With LDA, we obtain for Cd$_{2}$Hg$_{3}$Se$_{5}$ in I-4m2 (remark: doubtful: it includes the strain energy of another functional's geometry) a formation energy of -0.32 eV/atom.

With HSE06, we obtain for CrV2CN2 in Fmmm (+1% biaxial strain in the (001) plane) a calculated band gap of 0.00 eV.

Calculations on Cs$_{2}$NaIrCl$_{6}$ in Fm-3m with PBEsol yield a hole mass (harmonic mean over directions) of 2.543 m_e.

Calculations on CoPd$_{2}$ in C2/m (AFM stacking of FM (010) layers) with AM05 yield a magnetic moment of 0.00 μB/atom.

Calculations on AgPSe in Pnma with MACE-MPA-0 (machine-learned potential) yield a volume of 23.1 Å³/atom.

With PET-OMat-S (machine-learned potential), we obtain for CoAu3Ta4 in P-3m1 a lowest optical phonon at the zone centre (negative if imaginary) of 40.17 cm⁻¹.

Calculations on RbLiCrO4 in P63 with r2SCAN yield an elastic constant C33 of 68.59 GPa, an elastic constant C44 of 20.97 GPa, a Poisson's ratio (Hill average) of 0.285, a longitudinal speed of sound in a polycrystal of 4.242 km/s, a transverse speed of sound in a polycrystal of 2.325 km/s and an elastic Debye temperature of 304.1 K.

With r2SCAN+rVV10, we obtain for orthorhombic SnSe in Pnma (-1.5% strain applied along the [001] axis) a volume of 27.2 Å³/atom. Measurements on unstrained SnSe (Fm-3m) find a volume of 27.27 Å³/atom (diffraction).